DFT results

[DFT (r2SCAN)] Ta2MnOs (Fm-3m, no. 225): net moment = 0.0 μB/atom
[DFT (r2SCAN)] SmTaN2 (Pnma, no. 62) (remark: 4f moments left out): net moment = 0.0 μB/atom
[hybrid DFT (HSE06)] BaMg3GeN4 (P-1): net moment = 0.0 μB/atom
[DFT (r2SCAN)] ScGeO3 (P-31m, no. 162): net moment = 0.0 μB/atom
[r2SCAN+U] α-sodium ferrite (R-3m, no. 166): net moment = 0.0 μB/atom; vs lab value: saturation moment per atom 1.25 μB (in a saturating field, pulsed-field magnetization to 25 T)
[DFT (r2SCAN)] Ag2SnSe3 (Cmc21, no. 36): net moment = 0.0 μB/atom
[DFT (r2SCAN)] CsAu3Si2 (Pmmn, no. 59): net moment = 0.0 μB/atom
[r2SCAN+rVV10] beta-sodium metavanadate: net moment = 0.0 μB/atom